Calculated properties

Compound & Symmetry & Case & Functional & Remark & Result & experimental value \\
\hline
SrAgZn₂In & Imm2 & (100)-oriented surface, 8.7 Å thick layer & HISS & - & theoretical band gap 0.00 eV & - \\
MgPdAu6 & I4/mmm & (100) surface, 10.0 Å film & DFT (PBEsol) & - & surface energy 1.32 J/m2 & - \\
TiMoCN & P3 & - & optPBE-vdW & - & density of states within about 0.4 eV of the Fermi level 0.415 states/eV per atom & - \\
GeSb₂Se₄ & R3m & two-dimensional (2D) nanosheet, 1L & r2SCAN+rVV10 & - & cleavage energy 0.34 J/m2 & - \\
Hf₄ZrS₁₀ & P3̄m1 & tin substituting for hafnium (site 2 of 2), site fraction 1/12 & r2SCAN+D3(BJ) & - & substitution energy 4.39 eV & - \\
InSbSe₃ & Pnma & (100)-oriented surface, 5.0 Å thick layer & HSE06 hybrid DFT & - & theoretical smallest direct gap 1.124 eV & bulk InSbSe3 (Pnma): band gap 0.92 eV (optical measurement) \\
CaBSi & P-6m2 & C substituting for B, 25% C & DFT (PBEsol) & - & density of states within about 0.4 eV of the Fermi level 0.325 states/eV per atom & - \\
MgMoN₂ & P6₃/mmc & gold substituting for molybdenum, site fraction 1/8 & HSE06 hybrid DFT & doubtful: the moment doesn't fit the electron count, so bands are partly filled on this k-mesh & theoretical gap between filled and empty levels 0.000 eV; net spin moment of the cell 0.829 μB; largest spin moment on one atom 0.308 μB & - \\
HfTiFeIr & F4̄3m & - & MS-PBEl & doubtful: it includes the strain energy of another functional's geometry & energy of formation -0.68 eV/atom & - \\
CsNa₂As & Pmmn & neutral arsenic vacancy, pure-element reservoirs, 32-atom supercell & HSE06 hybrid DFT & doubtful: it includes the strain energy of another functional's geometry & defect formation energy 2.94 eV & - \\
Mg4In5Ga & - & (001) film, about 14 Å thick (on the ordered crystal's own axes), with Al for the outermost In & DFT (PBEsol) & - & work function 3.87 eV & - \\
Ba₂Au₄Ga₃Sn & P4̄m2 & neutral gallium vacancy (4-fold site), 30-atom simulation cell & HISS & - & density of states within about 0.4 eV of the Fermi level 0.377 states/eV per atom & - \\
Cu4Mg2SiGeSe8 & Amm2 & - & DFT (PBEsol) & - & volume 22.0 Å³/atom & - \\
PtPd3In4 & R3 & neutral Pd-on-In antisite (next to 6 In, 6 Pd and 1 Pt), 32-atom cell, from the pure elements & r2SCAN meta-GGA & doubtful & defect formation energy 1.24 eV & - \\
Y2HfIr3 & P4/mmm & neutral Hf-on-Y antisite, 24-atom cell & HSE06 hybrid DFT & - & density of states within about 0.4 eV of the Fermi level 0.392 states/eV per atom & - \\
Pd₃Ag & Pm3̄m & (111)-oriented surface, 4.5 Å thick layer & DFT (PBEsol) & - & theoretical band gap 0.00 eV & - \\
BaS₂ & C2/c & (010)-oriented surface, 4.7 Å thick layer & DFT (PBEsol) & - & mean distance to the nearest neighbour 2.410 Å; distance between the film's outermost nuclei 2.911 Å; shortest distance between two atoms 2.095 Å & - \\
TlFeBr₃ & Pnma & (001)-oriented surface, 15.1 Å thick layer & DFT (PBEsol) & - & density of states within about 0.2 eV of the Fermi level 0.773 states/eV per atom; spin polarisation near the Fermi level -100 %; largest spin moment on one atom 3.475 μB & - \\
ScAlNb₂O₈ & Cm & neutral niobium vacancy (5-fold site), pure-element reservoirs, 36-atom supercell & MS-B86bl & doubtful: it includes the strain energy of another functional's geometry & defect formation energy 16.09 eV & - \\
SnSi₂N₄ & Cc & oxygen substituting for nitrogen (site 2 of 4), site fraction 1/16 & LAK & - & net spin moment of the cell 1 μB; largest spin moment on one atom 0.365 μB & - \\
TaMo₂BC & Pmc2₁ & - & HSE06 hybrid DFT & doubtful: it includes the strain energy of another functional's geometry & energy of formation -0.10 eV/atom & - \\
MgCu₂Zn₃O₆ & P31m & - & SevenNet-0 (machine-learned potential) & - & volume 12.2 Å³/atom & - \\
Ag₃Sn & I4/mmm & - & DFT-LDA & - & density of states within about 0.4 eV of the Fermi level 0.297 states/eV per atom & - \\
TaNbNi₂Al₄ & Cm & (010)-oriented surface, 9.4 Å thick layer & r2SCAN meta-GGA & - & surface energy 1.94 J/m2 & - \\
Bi3Sb3S2Te7 & P1 & - & PET-OMat-S+D3(BJ) (machine-learned potential) & doubtful & volume 31.1 Å³/atom & - \\
CaIn₂SnBi₂ & Pmc2₁ & - & PET-MAD-S 1.6 (machine-learned potential) & doubtful: it relaxed to a cell whose proportions differ from the given one's by over 8% & shear modulus (Hill average) 8.94 GPa; Young's modulus (Hill average) 24.62 GPa; Poisson's ratio (Hill average) 0.377; longitudinal speed of sound in a polycrystal 2.488 km/s; transverse speed of sound in a polycrystal 1.105 km/s; elastic Debye temperature 118.8 K & - \\
YRhPdZn & F4̄3m & (110)-oriented surface, 11.4 Å thick layer & optB86b-vdW & - & work function 3.83 eV & - \\
ZrTeS₄ & - & neutral zirconium-on-tellurium antisite defect in a sheet, pure-element reservoirs, 36-atom supercell & SevenNet-l3i5 (machine-learned potential) & - & defect formation energy -4.72 eV & - \\
Zr₃NiCu₂Al₃ & P6̄2m & - & SevenNet-l3i5 (machine-learned potential) & - & volume 16.6 Å³/atom & - \\
TiCoNiAl5 & I4mm & - & HSE06 hybrid DFT & - & volume 13.5 Å³/atom & - \\
Sr₃Zn₈Ga₃ & P1̄ & - & MGGAC & - & density of states within about 0.4 eV of the Fermi level 0.378 states/eV per atom & - \\
CsGdMnSe₃ & Cmcm & chlorine substituting for selenium (next to 2 Mn), site fraction 1/18 & DFT (PBEsol) & not the ground state & substitution energy -0.18 eV & - \\